DFT results

In6P2NAs3 (P31m, trigonal) was studied in DFT-LDA, where its theoretical E_g equals 0.0 eV.
Within GW (G0W0@PBE), tetragonal PTO is found to have a theoretical E_g of 3.2 eV.
NiCo2Si6 (P-3m1, trigonal) (at 16 GPa) was studied in DFT-LDA, where its theoretical E_g equals 0.0 eV.
Ba2LiNaAs2 (P-62m, hexagonal) was studied in HSE06@PBE, where its theoretical E_g equals 1.4 eV.
ordered Si2.5Ge0.5N4 (Cc, monoclinic) was studied in HSE06@PBE, where its theoretical E_g equals 5.8 eV.
Within GW (G0W0@PBE), BN (boron nitride) (Fmm2, orthorhombic) is found to have a theoretical E_g of 4.9 eV. Measurements on BN (phase not stated) find a band gap of 6.4 eV (300 K, indirect).
Within GGA-PBE, InPS4 (I-4, tetragonal) (uniaxially strained by +3% along [100], zero transverse strain) is found to have a theoretical E_g of 2.3 eV. Experimentally, unstrained InPS4 (I-4) has a band gap of 3.44 eV.
A freestanding sheet of PtSe2 (platinum diselenide) (uniaxially strained in-plane by -1.2%, normal to a shortest lattice vector) was studied in HSE06 hybrid DFT (remark: doubtful: the k-points may have missed a band edge, or a crossing of bands), where its theoretical E_g equals 1.9 eV.
HfCuBaO4 (I4mm, tetragonal) was studied in GGA-PBE, where its theoretical E_g equals 0.0 eV.
Ruddlesden-Popper ZrBa2S4 ((001) biaxial strain, ε = +0.5%) was studied in r2SCAN meta-GGA, where its theoretical E_g equals 0.9 eV.
ordered Hg0.75Zn0.25Te (P-4m2, tetragonal) ((001) biaxial strain, ε = +1.2%) was studied in HSE06 hybrid DFT, where its theoretical E_g equals 0.3 eV.
Pt3PdGeSi3 (Pm) (+0.5% biaxial strain in the (010) plane) was studied in GGA-PBEsol, where its theoretical E_g equals 0.0 eV.
ordered Ge0.25Si0.75 (C2/m, monoclinic) (uniaxially strained by +1.5% along [100], zero transverse strain) was studied in r²SCAN+rVV10, where its theoretical E_g equals 0.6 eV.
Within B3LYP, Sc2GaAlS6 (R3) (+1% uniaxial strain along [0001]) is found to have a theoretical E_g of 2.9 eV.
SnSi2CGe2 (P3m1, trigonal) was studied in rev-vdW-DF2, where its theoretical E_g equals 0.0 eV.
Within AM05, a sheet of AsSbSTe2 (remark: doubtful: the k-points may have missed a band edge, or a crossing of bands) is found to have a theoretical E_g of 0.9 eV.